r2SCAN run on ordered HfGe₀.₅Si₀.₅O₄ in I-4m2, neutral Oᵢ center, 48-atom cell, from the pure elements (remark: doubtful: it includes the strain energy of another functional's geometry) finished: formation energy = 2.38 eV
rev-vdW-DF2 run on Fe1 Mn1 P2 S6 in C2, isolated sheet, 1 layer finished: cleavage energy = 0.32 J/m²
PBEsol run on hcp Y in P63/mmc, La substituting for Y, 1 in 36 finished: density of states within about 0.4 eV of the Fermi level = 1.644 states/eV per atom
HSE06@PBE run on 4H-ZnSe in P63mc, (10-10) surface, 10.3 Å film finished: calculated smallest direct gap = 2.414 eV; vs observed: bulk ZnSe (F-43m): band gap 2.7 eV (bulk)
r2SCAN run on Sc4AlN5 in C2/m, (100) surface, 13.5 Å film (remark: doubtful: it includes the strain energy of another functional's geometry) finished: surface energy = 3.80 J/m²
PBE+D3(BJ) run on tetragonal SnO finished: lattice constant a = 3.844 Å, lattice constant c = 4.743 Å, density = 6.384 g/cm³, mean distance to the nearest neighbour = 2.245 Å, mean spacing of the layers = 4.742 Å; vs observed: a = 3.81, c = 4.82 Å (B10 type), density 6.45 g/cm³ (tP4)
PBE run on fcc Ag, neutral Nᵢ center, 27-atom cell finished: largest shift of a host atom = 0.127 Å
PBE run on pseudobrookite MgTi₂O₅(001) slab, 10.0 Å film finished: calculated band gap = 2.26 eV; vs observed: bulk MgTi2O5 (pseudobrookite, Cmcm): band gap 3.4 eV
SevenNet-0 (machine-learned potential) run on B2 Co1 Fe1 in Amm2 finished: bulk modulus = 276 GPa
PBEsol run on Ge2N2O in Cmc21, neutral N vacancy, 30-atom cell finished: net spin moment of the cell = 1 μB, largest spin moment on one atom = 0.108 μB
PBE run on Li2TiF6 in P42/mnm, (001) surface, 18.1 Å film finished: electron affinity = 3.84 eV
MACE-MPA-0 (machine-learned potential) run on Ge5S7Se3 in P3m1, Sb substituting for Se (site 2 of 3), 1 in 12 (remark: doubtful: it includes the strain energy of another functional's geometry) finished: substitution energy = 0.35 eV
PBE0@PBE run on Pb1 Se1 in Cmcm, isolated sheet, 3 layers finished: calculated band gap = 2.06 eV; vs observed: bulk Pb1 Se1 (halite, Fm-3m): band gap 0.26 eV (298 K)
PBEsol run on Hf1 N3 Ru1 Ti1(010) slab in Imm2, 4.1 Å film finished: mean distance to the nearest neighbour = 2.028 Å, distance between the film's outermost nuclei = 2.316 Å, shortest distance between two atoms = 1.986 Å
PET-OMAD-S (machine-learned potential) run on ordered GeTe₀.₂₅Se₀.₇₅ in R3m finished: bulk modulus = 37 GPa; vs observed: GeTe0.25Se0.75 (alloy, P63mc): bulk modulus 20 GPa (synchrotron powder XRD in a diamond anvil cell)
PBEsol run on Bi2 Te3, isolated sheet finished: calculated band gap = 1.02 eV